DFT results

| Formula | Space group | System | Method | Remark | Result | lab value |
|---|---|---|---|---|---|---|
| hexagonal GaPd₂ | P6/mmm | - | r²SCAN | - | ΔEf -0.2 eV/atom | GaPd2 (Pnma): formation enthalpy -193.2 kJ/mol (powder, direct synthesis calorimetry) |
| rhombohedral Tc₂NiMgO₆ | R-3 | - | r2SCAN+U | the magnetic order is undecided | magnetic moment 0.2 μ_B/atom | - |
| tetragonal NbTiAs | P4/nmm | - | r²SCAN | - | ΔEf -0.7 eV/atom | - |
| Cs2AgMoF6 | Fm-3m | - | r2SCAN+U | - | calculated energy gap 3.4 eV | - |
| cubic NiK₂I₆ | Fm-3m | - | r2SCAN+rVV10 | - | mass density 4.64 g cm⁻³; energy relative to competing phases 93 meV/atom; E_coh per atom 2.50 eV/atom; DOS at EF 0.52 per eV per atom | - |
| tetragonal AgLiO₂ | P4₂/mmc | - | r²SCAN | - | mass density 5.28 g cm⁻³; energy relative to competing phases -8 meV/atom; E_coh per atom 3.43 eV/atom | - |
| rhombohedral Li₃PS₄ | R3c | - | r²SCAN | - | average volume per atom 19 Å³ per atom | - |
| triclinic H₄P₂O₇ | P1 | ISPIN = 1 | r2SCAN+rVV10 | - | ΔEf -1.7 eV/atom | H4P2O7 (phase not stated): formation enthalpy -2241 kJ/mol, or -1.7866 eV/atom (single crystal, 298.15 K, relative to white phosphorus) |
| AgMnBr4 | Fdd2 | - | r2SCAN+U | - | average volume per atom 28 Å³ per atom | - |
| K2GeF6 | Fm-3m | - | PBE0 | - | average volume per atom 16 Å³ per atom | K2GeF6 (P-3m1): volume 14.13 Å³/atom (diffraction) |
| Tb2CH2 | P-3m1 | - | PBE | - | average volume per atom 14 Å³ per atom | - |
| hexagonal CrRaO₃ | P6₃/mmc | - | r2SCAN+U | - | magnetic moment 0.4 μ_B/atom | - |
| monoclinic V₃B₂O₈ | C2/m | - | PBE | - | magnetic moment 0.4 μ_B/atom | - |
| tetragonal FeCu₂S₂Cl | I-4m2 | - | r²SCAN | - | largest atom-resolved magnetic moment 3.38 μ_B; spontaneous magnetization 0.00 T; energy by which FM order is favored over the best competing order -357 meV per magnetic atom | - |
| ZrI2 | P-3m1 | - | r2SCAN+D3 | - | average volume per atom 31 Å³ per atom | ZrI2 (P21/m): volume 31.61 Å³/atom (diffraction) |
| tetragonal SrF₂ | P4₂/mnm | - | HSE06 | - | magnetic moment 0.0 μ_B/atom | - |
| BaFeNiSb2 | I-4m2 | - | r²SCAN | - | calculated energy gap 0.0 eV | - |
| NaLiSe | Pnma | - | r2SCANh | - | average volume per atom 19 Å³ per atom | - |
| LiBa2OsO6 | Fm-3m | - | r²SCAN | - | energy release (−ΔE) on reactive uptake of CO₂ 1.20 eV per molecule; CO₂ uptake by weight in the first reaction step 18.6 % | - |
| monoclinic MnCoF₄ | P2/m | - | r2SCAN+U | - | largest atom-resolved magnetic moment 4.26 μ_B; spontaneous magnetization 0.31 T; energy by which FM order is favored over the best competing order -14.5 meV per magnetic atom | - |
| orthorhombic CuLuBaS₃ | Cmcm | - | PBE | - | mass density 5.77 g cm⁻³; energy relative to competing phases -67 meV/atom; E_coh per atom 4.83 eV/atom | - |
| orthorhombic In₂IrK | Cmcm | - | r²SCAN | - | magnetic moment 0.0 μ_B/atom | - |
| hexagonal ScFeLiS₃ | P6₃22 | - | r²SCAN | - | largest atom-resolved magnetic moment 3.42 μ_B; spontaneous magnetization 0.00 T; energy by which FM order is favored over the best competing order -121 meV per magnetic atom | - |
| orthorhombic Be₃V₂B | Cmcm | - | r²SCAN | - | magnetic moment 0.0 μ_B/atom | - |